## Nb6AsP5 in #44
SevenNet-l3i5 (machine-learned potential) results
remark: without LO-TO splitting
highest zone-center phonon: 357 cm⁻¹

## ordered Ge0.25Si0.75O2 in #71, point defect Ag_Si (site 2 of 2), 1 out of 9
r2SCAN results
remark: doubtful: it includes the strain energy of another functional's geometry
substitution energy: 10.96 eV

## Pt2GeSi in P21/m, (010) surface, 7.3 Å film
PBEsol results
work function: 4.80 eV

## cubic vacancy-ordered double perovskite rubidium hexaiodostannate
TPSS results
remark: doubtful: it includes the strain energy of another functional's geometry
formation energy: -0.98 eV per atom

## Li2MgPb in P63/mmc, (0001) surface, 4.3 Å film
PET-OMat-S (machine-learned potential) results
surface energy: 0.38 J/m²

## ordered CdSe0.2Te0.8(010) slab in #160, slab thickness = 4.5 Å
PBEsol results
ionization energy: 5.43 eV

## MgGeN2 (magnesium germanium nitride) in #156, (11-20) slab, slab thickness = 9.6 Å
PBEsol+D3 results
surface energy: 1.50 J/m²

## CrNbSe4 in #31, 2D sheet, number of layers: 1
PBE results
work function: 5.12 eV

## InTe in I4/mcm
PBEsol results
lattice constant a: 8.275 Å
lattice constant c: 7.029 Å
experiment: a = 8.444, c = 7.136 Å (B37)

## 1T-HfS2 in P-3m1, sheet, 3 layers
rev-vdW-DF2 results
calculated smallest direct gap: 1.944 eV

## AuCuInSn in P3m1
MACE-MPA-0 (machine-learned potential) results
volume: 21.3 Å³ per atom

## CuInTe2 (copper indium telluride) in #122, (110) slab, slab thickness = 4.3 Å
HSE06 results
electron affinity: 3.50 eV

## Hf2ZrS2Se4 in #8
HSE06@PBE results
calculated smallest direct gap: 1.529 eV

## monoclinic gallium(III) selenide(010) slab, slab thickness = 11.7 Å
PBEsol results
ionization energy: 5.40 eV

## 14H-cadmium iodide in #156, 2D sheet, 2L
PBE+D3(BJ) results
electron affinity: 3.91 eV

## ScInAl2N4 in P3m1, (11-20) surface, 8.3 Å film
r2SCAN results
remark: doubtful: it includes the strain energy of another functional's geometry
surface energy: 1.57 J/m²

## ordered Sn0.25Si0.25Ge0.5 in #156, point defect Bi_Sn, 1 out of 9
LDA results
density of states within about 0.4 eV of the Fermi level: 0.137 states/eV per atom

## HfTa2NbC4 in #139, point defect Nb_Ta^{0}, vs. pure elements, 32 atoms/cell
MACE-MPA-0 (machine-learned potential) results
formation energy: 0.23 eV

## Rb4HCl3(110) slab in #123, slab thickness = 6.5 Å
PBE+D3(BJ) results
calculated smallest direct gap: 3.227 eV

## Zr2Ni2In(100) slab in #127, slab thickness = 3.6 Å
PBE results
surface energy: 1.80 J/m²

## Mg4SeSTe2 in #6
PBEsol results
mean electronic relative permittivity: 5.207
long-wavelength refractive index (mean over directions): 2.282

## Hf2CrCN2 in #107
PBEsol results
volume: 10.9 Å³ per atom

## NbAl(11-20) slab in #187, slab thickness = 8.8 Å
PBEsol results
remark: doubtful
density of states within about 0.2 eV of the Fermi level: 0.885 states/eV per atom

## LaHg in P4/mmm, Zn substituting for Hg, under +3% of biaxial strain in the (001) plane, 1 in 16
PBEsol results
lattice constant a: 3.957 Å
lattice constant c: 3.650 Å
mean distance from the doped site to its 14 nearest neighbours: 3.527 Å
change in volume per atom: -0.461 %

## Ge2SiN4 in #160, point defect Ga_Si (6-fold site), 1 out of 4
MACE-MPA-0 (machine-learned potential) results
substitution energy: 1.92 eV

## NiPdGe2(100) slab in #31, slab thickness = 5.3 Å
r2SCAN results
mean distance to the nearest neighbour: 2.357 Å
distance between the film's outermost nuclei: 3.542 Å
shortest distance between two atoms: 2.303 Å

## Y2ScInN4 in #99
PET-OMat-S (machine-learned potential) results
formation energy: -1.28 eV per atom

## TiO2 (titanium dioxide) in #62
LDA results
volume: 16.1 Å³ per atom
experiment: TiO2 (P42/mnm): volume = 10.41 Å³/atom (diffraction)

## Li3Cl2I in #139
PBEsol+D3(BJ) results
volume: 18.9 Å³ per atom

## Zr2N2S in P63/mmc, (11-20) surface, 7.1 Å film
PBE results
remark: doubtful: it includes the strain energy of another functional's geometry
surface energy: 1.38 J/m²

## ordered Mg0.5Zn0.5Se(11-20) slab in #160, slab thickness = 6.1 Å
SevenNet-l3i5+D3(BJ) (machine-learned potential) results
surface energy: 0.66 J/m²

## PdNiSi2(010) slab in #31, slab thickness = 21.5 Å
r2SCAN results
work function: 4.86 eV